1. ordered Sr₀.₇₅Ca₀.₂₅S in P4/mmm, tetragonal: PBEsol (remark: doubtful) average electron effective mass 0.40 m_e
2. CdZn5S4Se2 in P3m1: optB86b-vdW harmonic average of the effective mass of holes over crystal directions 0.417 m_e
3. Ba₂SrAu₃O₆ (barium strontium gold oxide) in C2/m, monoclinic: LDA enthalpy of formation -1.63 eV per atom
4. beta-BeO, -1% uniaxial strain along [001]: r²SCAN0 theoretical energy gap 10.42 eV [measured: unstrained BeO (P63mc): band gap 10.5 eV (300 K, average over anisotropy)]
5. ordered Ga₀.₆Al₀.₄As₀.₈Sb₀.₂ in R3m, rhombohedral: r2SCAN average volume per atom 24.0 Å³/atom
6. Zr-Ir-Pt-Au compound ZrIrPtAu in Pmmm, orthorhombic: PBEsol average volume per atom 16.2 Å³/atom
7. BaMgGe (barium magnesium germanide) in F4̄3m, cubic: r2SCAN average volume per atom 32.8 Å³/atom [measured: BaMgGe (P4/nmm): volume 28.42 Å³/atom (diffraction)]
8. La-Ni-Pt-Zn compound La₂NiPtZn in Cm, monoclinic: PBEsol average volume per atom 20.9 Å³/atom
9. La2GaAl in R3m: r²SCAN+D3(BJ) enthalpy of formation -0.42 eV per atom
10. CsWBr₆ (cesium tungsten bromide) in R3̄m, rhombohedral, +1.5% biaxial strain in the (0001) plane: r²SCAN+SOC N(E) within ~0.2 eV of E_F 1.084 states/eV per atom, E_strain 1.073 meV/atom, average in-plane stress (σ_xx + σ_yy)/2 (tensile > 0) 0.274 GPa
11. ordered Mg₀.₂Cd₀.₈Se in R3m, rhombohedral, +2.4% biaxial strain in the (0001) plane, other dimensions held: mTASK theoretical minimum vertical band gap 2.378 eV
12. Cd₃Hg₃S₂Se₄ in P3m1, trigonal: r²SCAN+D3(BJ)-ATM enthalpy of formation -0.50 eV per atom
13. Br₂Cl₄Cs₂Pb in I4/mmm, tetragonal, on the lattice of Cs2GeCl4Br2: HSE06 softest optical mode frequency at q = 0 (negative if unstable) 31.17 cm^-1
14. Ba₂MgO₆Se in Fm3̄m, cubic: M06 theoretical minimum vertical band gap 3.619 eV
15. AsGaO₄ in I4̄, tetragonal: TASK theoretical energy gap 5.40 eV
16. ClLuO₄Sb₂ in P4/mmm, tetragonal, +1.6% biaxial strain in the (100) plane: r2SCAN (remark: without LO-TO splitting) highest Γ-point phonon frequency 570 cm^-1
17. TaV2C2 in R-3m, on the lattice of HfV2C2: HSE06 softest optical mode frequency at q = 0 (negative if unstable) 149.6 cm^-1
18. Mg-Cu compound MgCu₅ in Cmmm, orthorhombic: r2SCAN (remark: without LO-TO splitting) highest Γ-point phonon frequency 314 cm^-1
19. KLi₂BiS₄ (potassium lithium bismuth sulfide) in I4̄2m, tetragonal: SevenNet-0 (machine-learned potential) softest optical mode frequency at q = 0 (negative if unstable) 62.77 cm^-1
20. CoN (cobalt nitride) in F4̄3m, cubic: optB88-vdW theoretical energy gap 0.00 eV
21. AgZn₂GaSe₄ (silver zinc gallium selenide) in I4̄2m, tetragonal: r²SCAN+D4 average volume per atom 23.5 Å³/atom
22. cubic SeZn: r2SCAN calculated density 5.272 g/cc, mean nearest-neighbor separation 2.453 Å, lattice parameter along the a axis 5.666 Å, Se–neighbour distance averaged over the 4 closest atoms 2.453 Å [measured: density 5.266 g/cm³, a = 5.667 Å (zinc blende, 300 K)]
23. Ag-Au-Sn compound AgAuSn₄ in P4/mmm, tetragonal: rVV10 N(E) within ~0.2 eV of E_F 0.615 states/eV per atom
24. Al5N2P2Sb in R3m, +2.25% uniaxial strain along [11-20]: r2SCAN N(E) within ~0.2 eV of E_F 0.159 states/eV per atom, longitudinal stress in uniaxial tension (+) or compression (−) 1.691 GPa
25. V-Fe-Co-Ga compound VFeCoGa in F4̄3m, cubic, -0.8% biaxial strain in the (001) plane: PBEsol+SOC N(E) within ~0.2 eV of E_F 0.814 states/eV per atom, largest single-site spin moment (m_max) 0.548 Bohr magnetons, maximum absolute site-resolved orbital moment m_orb 0.004 Bohr magnetons
26. ordered BaAs₀.₅P₃.₅ in P1, triclinic: PBEsol arithmetic mean of the Voigt and Reuss shear moduli 11.71 GPa, aggregate Young's modulus Y (VRH) 29.46 GPa, polycrystalline Poisson's ratio ν (Hill average) 0.258, v_L (polycrystal) 3.111 km s⁻¹, v_t (polycrystal) 1.777 km s⁻¹
27. KTaAs₂ (potassium tantalum arsenide) in I4̄2d, tetragonal, -0.8% biaxial strain in the (001) plane: PBEsol average volume per atom 33.2 Å³/atom
28. AsMgPSi in I2₁2₁2₁, orthorhombic: r2SCAN average volume per atom 22.0 Å³/atom
29. Y-Ru-Pd compound Y₄Ru₃Pd in P4/mmm, tetragonal: PBEsol+SOC N(E) within ~0.2 eV of E_F 0.548 states/eV per atom
30. TiNbMoRu in F-43m: HSE06 (remark: without LO-TO splitting) highest Γ-point phonon frequency 272 cm^-1
31. K₂PtS₂ (potassium platinum sulfide) in Cmc2₁, orthorhombic, at 2 GPa: r2SCAN (remark: without LO-TO splitting) highest Γ-point phonon frequency 363 cm^-1
32. orthorhombic perovskite InO₃Y: PBEsol harmonic average of the effective mass of holes over crystal directions 1.188 m_e, arithmetic mean of the Voigt and Reuss shear moduli 57.90 GPa, aggregate Young's modulus Y (VRH) 154.7 GPa, polycrystalline Poisson's ratio ν (Hill average) 0.336, v_L (polycrystal) 5.997 km s⁻¹